Calculated properties

Compound & Space group & Case & Functional & Remark & Result & experimental value \\
\hline
Al$_3$PAs$_2$ & Imm2, orthorhombic & - & TASK & - & calculated VBM–CBM gap 2.38 eV & - \\
GaAl3N4 & C2/m & at 12 GPa & HSE06+BSE & - & refractive index at 589 nm including excitonic effects 2.350 & - \\
L12 TiRh$_3$ & - & - & HISS+SOC & - & average volume per atom 13.6 Å³ per atom & volume = 13.96 Å³/atom (diffraction) \\
Cs2PdF6 & P-3m1 & at 20 GPa & r2SCAN+D3(BJ)-ATM & without LO-TO splitting & maximum zone-center phonon frequency (no LO-TO splitting) 649 1/cm & - \\